First-principles data

* MoN8WZn6 (Pm), (010) plane strained biaxially by +1%: r²SCAN a 5.364 Å, b-axis lattice constant 6.457 Å, unit-cell edge length c 5.695 Å, theoretical density 6.601 g/cm3, average nearest-neighbor distance ⟨d_NN⟩ 1.933 Å, shortest W–neighbor distance in the first coordination shell 1.869 Å
* Ta5NbC6 (Pmmm): LDA (remark: doubtful: it includes the strain energy of another functional's geometry) E_f -0.72 eV/atom
* AsB2N (P-6m2), cell parameters taken from B2NP: rev-vdW-DF2 calculated E_g^dir 0.237 eV
* CdHgAsCl (P3m1): r²SCAN density of states within about 0.2 eV of the Fermi energy 0.129 states/eV per atom
* tetragonal Ruddlesden-Popper Hf2O7Sr3 (I4/mmm): r²SCAN a 4.108 Å, unit-cell edge length c 20.90 Å, theoretical density 6.891 g/cm3, average nearest-neighbor distance ⟨d_NN⟩ 2.187 Å, shortest Hf–neighbor distance in the first coordination shell 2.054 Å, maximum first-shell Hf–neighbour separation r_max 2.082 Å
* 10H-SZn, (0001) plane strained biaxially by +0.8%: Stillinger-Weber (force field) V/N 19.9 Å3/atom; vs experiment: unstrained SZn (10-layer polytype, P63mc): volume 19.76 Å³/atom (diffraction)
* ReSe4Ti (P-6m2): rev-vdW-DF2 density of states within about 0.2 eV of the Fermi energy 0.738 states/eV per atom, spin polarization ratio near the Fermi energy 4.65 %, maximum spin magnetic moment on a single atom 0.108 Bohr magnetons
* MoNi2 (I4/mmm): PET-OMat-S (machine-learned potential) V/N 12.4 Å3/atom
* wurtzite AlP (P63mc), (0001) plane strained biaxially by -1%: HSE06@PBE calculated VBM–CBM gap 2.70 eV; vs experiment: unstrained AlP (phase not stated): band gap 2.45 eV (approximate)
* cubic BaO3Ti, under 3 GPa: MACE-MPA-0 (machine-learned potential) K_0 186 GPa; vs experiment: BaO3Ti (cubic perovskite, Pm-3m) at ambient pressure: bulk modulus 200 GPa
* AlBN2 (P3m1), (0001) plane strained biaxially by -3.6%: MACE-MPA-0 (machine-learned potential) V/N 7.8 Å3/atom
* GeSiSn2 (P-4m2): PBEsol (remark: without LO-TO splitting) highest-frequency Γ mode without LO–TO splitting 322 cm⁻¹